Computed values

Q: What does DFT-PBEsol give for Zr2TiN3 (P21/m) ((010) in-plane biaxial strain of +2%)?
A: The density of states within about 0.4 eV of the Fermi level is 0.372 states/eV per atom, the energy relative to the unstrained cell is 13.64 meV/atom and the mean in-plane stress, positive in tension is 9.634 GPa.

In the lab, YCo4B (P6/mmm) shows an ordered moment of 1.6 μB (powder, for Co, neutron diffraction).
Q: What does DFT-PBE give for YCo4B (P6/mmm) (in the ferromagnetic phase)?
A: The density of states within about 0.4 eV of the Fermi level is 1.142 states/eV per atom, the spin polarisation near the Fermi level is -58.04 % and the largest spin moment on one atom is 1.659 μB.

Task: estimate the DFT (r2SCAN) result for Nb4SSe7 (P3m1) (remark: doubtful).
Answer: density of states within about 0.4 eV of the Fermi level 0.678 states/eV per atom

Q: What does DFT-PBE give for MnFe2Pt9 (P4/mmm)?
A: The density of states within about 0.4 eV of the Fermi level is 0.937 states/eV per atom, the spin polarisation near the Fermi level is -20.67 % and the largest spin moment on one atom is 3.807 μB.

Q: What does DFT-PBEsol give for CoNi4Si10 (I4/mmm)?
A: The density of states within about 0.4 eV of the Fermi level is 0.247 states/eV per atom.

Measurements on CuSO4 (Pnma) find an ordered moment of 1 μB (powder, for Cu, neutron diffraction).
Q: What does DFT-PBE give for CuSO4 (cupric sulfate) (Pmn21)?
A: The density of states within about 0.4 eV of the Fermi level is 0.240 states/eV per atom, the spin polarisation near the Fermi level is -29.03 % and the largest spin moment on one atom is 0.559 μB.

Q: What does DFT-PBE give for Zr2Fe3Ge (P63/mmc) (↑↓↑↓ spin stacking of (0001) planes)?
A: The density of states within about 0.4 eV of the Fermi level is 0.760 states/eV per atom, the largest spin moment on one atom is 1.697 μB and the energy relative to the ferromagnetic start is 14.47 meV per Fe atom.

Q: What does optB86b-vdW give for WMo2ReSe8 (Pmm2) ((010) in-plane biaxial strain of +1%)?
A: The density of states within about 0.4 eV of the Fermi level is 0.235 states/eV per atom.

Task: estimate the DFT (r2SCAN) result for Mn3SnO (P-4m2).
Answer: density of states within about 0.4 eV of the Fermi level 0.362 states/eV per atom and largest spin moment on one atom 4.110 μB

Q: What does DFT-PBE give for NbZrCrN3 (P3m1)?
A: The density of states within about 0.4 eV of the Fermi level is 0.390 states/eV per atom and the largest spin moment on one atom is 2.049 μB.

Task: estimate the DFT (LDA) result for ZrTi3N4 (P4/mmm).
Answer: density of states within about 0.4 eV of the Fermi level 0.412 states/eV per atom

Q: What does DFT-PBEsol give for C13Si3 (P3m1)?
A: The density of states within about 0.4 eV of the Fermi level is 0.078 states/eV per atom.